formula  space group  case  functional  remark  result  measured
PdNi  Fd-3m  -  DFT (r2SCAN)  -  cell volume per atom 13.0 Å^3/atom  -
GaBP2  P3m1  -  DFT (PBE)  -  polycrystalline transverse sound velocity 4.620 km/s; Debye characteristic temperature from elastic data 602.0 K  -
Sr8Sb4OH2  I4/mmm  -  vdW-DF  -  enthalpy of formation -1.41 eV per atom  -
PbSnPCl  R3m  -  revTPSS  doubtful: it includes the strain energy of another functional's geometry  enthalpy of formation -0.39 eV per atom  -
CdTe (cadmium telluride)  Fm-3m  lattice fixed to that of YbTe  hybrid DFT (HSE06)  -  calculated electronic band gap 0.00 eV  unstrained CdTe (F-43m): band gap 1.47 eV (300 K)
ordered Ba0.5Ca0.5TiO3  P4/mmm  +1.8% [110]/[001] shear strain  DFT (PBE)  -  average nearest-neighbor distance ⟨dNN⟩ 2.091 Å; distance from titanium to the closest atom in its first coordination shell 1.909 Å; largest Ti–ligand distance in the first coordination shell 2.047 Å  -
PtAg3  Pm-3m  -  DFT (PBEsol)  -  cell volume per atom 16.1 Å^3/atom  -
ordered In0.5Al0.5P0.5Sb0.5  P3m1  -2.4% biaxial strain in (10-10), no Poisson relaxation  DFT (LDA)  -  density of electronic states g(E) within roughly 0.2 eV on either side of the Fermi level 0.096 states/eV per atom  -
AgAsSe2  R-3m  P = 1 GPa  SevenNet-l3i5 (machine-learned potential)  -  cell volume per atom 21.6 Å^3/atom  AgAsSe2 (R-3m) at ambient pressure: volume 22.54 Å³/atom (diffraction)
ordered W0.875Mo0.125  P-4m2  uniaxial strain ε = -1.5% along [110]  PET-OMat-S (machine-learned potential)  -  cell volume per atom 16.3 Å^3/atom  -
S  P3221  -  DFT (r2SCAN)  -  min. optical phonon freq. at Γ (imag. as negative) 98.95 cm^-1  -
TlKPb2I6  P4/mmm  -  HSE06@PBE  -  calculated electronic band gap 1.82 eV  -
Bi3AlO6  Imm2  -  DFT (PBE)  doubtful  directionally averaged hole effective mass (harmonic mean) 0.842 m_0  -
Ga2Te2S  -  freestanding sheet, lattice fixed to that of In2Te2S  DFT (r2SCAN)  -  vacuum work function 5.65 eV  -
VNbO4  -  freestanding sheet  DFT (PBEsol)  -  vacuum work function 7.34 eV  -
MoSbF  P-6m2  -  DFT (r2SCAN)  -  net magnetization 0.34 Bohr magnetons per atom  -